zinc blende SiGe by GGA-PBE -> lattice parameter a 5.612 Å, ρ 3.784 g cm⁻³, mean nearest-neighbor separation 2.430 Å, average distance from Si to its 4 nearest neighbors 2.430 Å
C54 TiGe2 [Fddd] by GGA-PBE -> lattice parameter a 5.069 Å, unit cell dimension b 8.660 Å, cell length c 8.828 Å, ρ 6.621 g cm⁻³, mean nearest-neighbor separation 2.640 Å, shortest nearest-neighbor distance 2.640 Å [lab value: a = 8.618, b = 5.037, c = 8.796 Å (powder XRD, on the paper's own axes), density 6.69 g/cm³ (TiSi2 type, X-ray)]
Hf2Zr2C3N [C2/m], Nb(Zr) defect, (10-10) biaxial strain ε∥ = +0.8% (ordered-cell indexing), 12.5% Nb by GGA-PBE -> lattice parameter a 5.656 Å, unit cell dimension b 3.320 Å, cell length c 10.97 Å, average distance from the dopant site to its 6 nearest neighbors 2.296 Å, volume change per atom -0.435 %
Ga2Al2PSb3 [R3m] by GGA-PBEsol -> lattice parameter a 4.231 Å, cell length c 41.47 Å
Al3P2Sb [Imm2] by GGA-PBEsol -> lattice parameter a 4.022 Å, unit cell dimension b 12.07 Å, cell length c 5.693 Å, ρ 3.179 g cm⁻³, mean nearest-neighbor separation 2.414 Å, average distance from Sb to its 4 nearest neighbors 2.630 Å
CuO [P4_2/mmc] by r2SCAN meta-GGA -> lattice parameter a 2.899 Å, cell length c 5.134 Å, ρ 6.121 g cm⁻³, mean nearest-neighbor separation 1.936 Å, shortest nearest-neighbor distance 1.936 Å [lab value: CuO (C2/c): density 6.5 g/cm³ (298 K)]
SiGe3O8 [C2] by GGA-PBEsol -> lattice parameter a 7.037 Å, unit cell dimension b 7.028 Å, cell length c 7.094 Å, angle β between the conventional lattice vectors a and c 90.03 deg
MgAl4 [R-3m] by GGA-PBE -> lattice parameter a 2.921 Å, cell length c 35.75 Å, ρ 2.494 g cm⁻³, mean nearest-neighbor separation 2.870 Å, shortest nearest-neighbor distance 2.858 Å
ZrS3 [P2_1/m], N(S) defect (site 3 of 3), 1-in-24 doping, with +2% equibiaxial strain parallel to (001) by rVV10 -> lattice parameter a 5.290 Å, unit cell dimension b 3.746 Å, cell length c 8.889 Å, mean dopant–nearest-neighbour distance 1.695 Å, volume change per atom -0.570 %
Hf2TiCN2 [P3m1], P(C) defect, site fraction 1/4 by r2SCAN meta-GGA -> lattice parameter a 3.224 Å, cell length c 7.759 Å, average distance from the dopant site to its 6 nearest neighbors 2.398 Å, volume change per atom 3.955 %
Na3Sn [I4/mmm], In substituting for Sn, 1 in 8 by GGA-PBEsol -> lattice parameter a 4.822 Å, cell length c 9.482 Å, average distance from the dopant site to its 12 nearest neighbors 3.429 Å, volume change per atom 0.577 %
MoReS2Te2 [Imm2], Cl(S) defect (next to 2 Mo and 1 Re), site fraction 1/8 by r2SCAN meta-GGA -> lattice parameter a 7.085 Å, unit cell dimension b 7.329 Å, cell length c 10.23 Å, average distance from the dopant site to its 3 nearest neighbors 2.398 Å, volume change per atom -0.264 %
Ge2STe [R3m] by GGA-PBEsol -> lattice parameter a 3.975 Å, cell length c 19.80 Å, ρ 5.609 g cm⁻³, mean nearest-neighbor separation 2.703 Å, shortest nearest-neighbor distance 2.598 Å
In4Ga4SSe7 [P3m1], Zn substituting for In (site 2 of 4), 8.33% Zn by PBE+D3(BJ) -> lattice parameter a 3.873 Å, cell length c 32.15 Å, average distance from the dopant site to its 4 nearest neighbors 2.448 Å, volume change per atom -1.239 %
CoPtCu [P3m1], Ru(Co) defect, with 25% ruthenium by GGA-PBEsol -> lattice parameter a 2.645 Å, cell length c 6.355 Å, average distance from the dopant site to its 12 nearest neighbors 2.622 Å, volume change per atom 1.913 %
Ge2BiSbTe5 [Cm] by r2SCAN meta-GGA -> lattice parameter a 13.89 Å, unit cell dimension b 6.131 Å, cell length c 9.782 Å, ρ 6.241 g cm⁻³, mean nearest-neighbor separation 2.812 Å, angle β between the conventional lattice vectors a and c 134.6 deg
MgSnN2 [R3m] by DFT-LDA -> lattice parameter a 3.374 Å, cell length c 16.64 Å
sinoite (Si2N2O), F(O) defect, site fraction 1/6 by GGA-PBE -> lattice parameter a 9.151 Å, unit cell dimension b 5.563 Å, cell length c 4.899 Å, average distance from the dopant site to its 2 nearest neighbors 1.899 Å, volume change per atom 2.411 %
B1 PbS by GGA-PBE -> lattice parameter a 6.004 Å [lab value: a = 5.936 Å (galena)]
LaY3Se4 [Pm-3m], Sr substituting for La, 1 in 4 by r2SCAN meta-GGA -> lattice parameter a 5.862 Å, average distance from the dopant site to its 6 nearest neighbors 2.916 Å, volume change per atom 0.258 %
fluorite-type ScH2, O(H) defect, with 6.25% oxygen by r2SCAN meta-GGA -> lattice parameter a 4.806 Å, average distance from the dopant site to its 4 nearest neighbors 2.063 Å, volume change per atom 2.182 %
HfTi3N4 [R-3m], Zr substituting for Hf, 1 in 4 by GGA-PBEsol -> lattice parameter a 3.037 Å, cell length c 29.61 Å, average distance from the dopant site to its 6 nearest neighbors 2.228 Å, volume change per atom 0.215 %
WMoSSe3 [P3m1] by PBE+D3(BJ) -> lattice parameter a 3.247 Å, cell length c 12.59 Å
MnBi2Te4 [R-3m], Pb(Mn) defect, site fraction 1/4 by PBE+D3(BJ) -> lattice parameter a 4.330 Å, cell length c 40.39 Å, average distance from the dopant site to its 6 nearest neighbors 3.128 Å, volume change per atom 2.464 %